DFT results

We ran HSE06@PBE on alpha-Rh₂O₃ (+1.6% biaxial strain in (0001), no Poisson relaxation) and found that its calculated direct band gap is 2.038 eV. When unstrained Rh2O3 (III, Pbca) is measured, the band gap is 1.2 eV. When Ge₄SSe₂Te (Pm) is calculated with rev-vdW-DF2, the calculated direct band gap is 0.641 eV. We ran HSE06@PBE on cadmium mercury selenide (CdHgSe₂) (C2) and found that its calculated direct band gap is 1.014 eV. We ran PBE on zincblende BP (F-43m) and found that its calculated direct band gap is 3.453 eV. As measured, BP (F-43m) has a smallest direct gap of 4.25 eV (film, photo- and electroreflectance). We ran HSE06@PBE on theta-Al₂O₃ (C2/m) (-3% biaxial strain in (001), no Poisson relaxation) and found that its calculated direct band gap is 7.396 eV. Experiment gives unstrained Al2O3 (α (sapphire), R-3c) a band gap of 8.8 eV. When potassium lanthanum tin oxide (KLaSn₂O₆) (Fm-3m) is calculated with HSE06@PBE, the calculated direct band gap is 2.812 eV. We ran HSE06@PBE on Ge₃Si (Cm) and found that its calculated direct band gap is 1.012 eV. We ran HSE06@PBE on calcium bismuth tantalum oxide (Ca₂BiTaO₆) (I4/m) and found that its calculated direct band gap is 3.574 eV. We ran PBE0@PBE on AgBS2 (I-42d) and found that its calculated direct band gap is 3.918 eV. We ran PBEsol on gold copper oxide (AuCuO) (Cmme) and found that its calculated direct band gap is 0.194 eV. We ran PBEsol on Mg3Zn2O5 (R-3m) (-2% uniaxial strain along [1-100]) and found that its calculated direct band gap is 2.359 eV. When GaBNP (P3m1) is calculated with HSE06@PBE, the calculated direct band gap is 1.250 eV. When silver copper oxide (AgCuO) (Cmme) (+3.6% [001] uniaxial strain) is calculated with HSE06, the calculated direct band gap is 1.514 eV. When M'-YTaO₄ is calculated with GW (G0W0 from PBE), the calculated direct band gap is 6.192 eV. Experiment gives YTaO4 (C2/c) a band gap of 5.0 eV (transmittance). We ran SCAN on sodium niobium oxide (NaNbO₃) (R3m) and found that its calculated direct band gap is 3.649 eV. Experiment gives NaNbO3 (Pbcm) a smallest direct gap of 4.45 eV (295 K, spectroscopic ellipsometry). We ran HSE06@PBE on MoSeTe (P-6m2) and found that its calculated direct band gap is 1.071 eV. When AlB₃N₄ (Imm2) is calculated with GFN1-xTB (tight binding) (remark: doubtful: it relaxed to a cell whose proportions differ from the given one's by over 8%), the calculated direct band gap is 1.395 eV. When barium tin titanium oxide (Ba₂SnTiO₆) (Pmm2) is calculated with PBE, the calculated direct band gap is 2.172 eV. When cubic BaZrO3 (Pm-3m) is calculated with GW (G0W0 from PBE), the calculated direct band gap is 4.881 eV. When it is measured, the smallest direct gap is 5.3 eV (cubic perovskite, Gamma-Gamma). When In₂SeS (P-6m2) (pressurized to 1.5 GPa) is calculated with PBE0@PBE, the calculated direct band gap is 1.795 eV. When Se (P3₁21) is calculated with HSE06+D3(BJ), the calculated direct band gap is 1.188 eV. In experiments on it, the smallest direct gap is 1.95 eV (at an unstated temperature). When indium aluminum antimonide (InAlSb₂) (P3m1) is calculated with WC (remark: doubtful: the gap is so narrow that the bands may be crossed or inverted), the calculated direct band gap is 0.102 eV. When Li3CuO3 (P42/mnm) (+3% biaxial strain in the (001) plane) is calculated with PBEsol, the calculated direct band gap is 1.298 eV. We ran HSE06 on HfGe₃O₈ (Immm) (constrained to the HfTi₃O₈ lattice) and found that its calculated direct band gap is 2.579 eV.